| formula | space group | system | functional | remark | result | lab value |
|---|---|---|---|---|---|---|
| CaPdO$_3$ (calcium palladium oxide) | P6$_3$22, no. 182 | Sr incorporated on the Ca sublattice (Sr$_{Ca}$), 1 in 6 | r2SCAN | - | theoretical widest gap near the Fermi level 1.909 eV; theoretical gap between filled and empty levels 1.909 eV | - |
| Ca3V2O8 | C2/m | Te substituting for V, 1 in 8 | DD-r²SCANH | doubtful | theoretical widest gap near the Fermi level 3.438 eV | undoped Ca3V2O8 (R3c): band gap = 3.55 eV (powder, UV-vis diffuse reflectance) |
| SrHfO3 | R-3c | - | GW (G0W0 from HSE06) | - | theoretical widest gap near the Fermi level 6.202 eV; theoretical gap between filled and empty levels 6.202 eV | SrHfO3 (cubic perovskite, Pm-3m): band gap = 6.1 eV |
| trirutile-type MgBi$_2$O$_6$ | - | - | HSE06 | - | theoretical widest gap near the Fermi level 1.707 eV; theoretical gap between filled and empty levels 1.212 eV | band gap = 1.66 eV (trirutile, powder, UV-Vis diffuse reflectance) |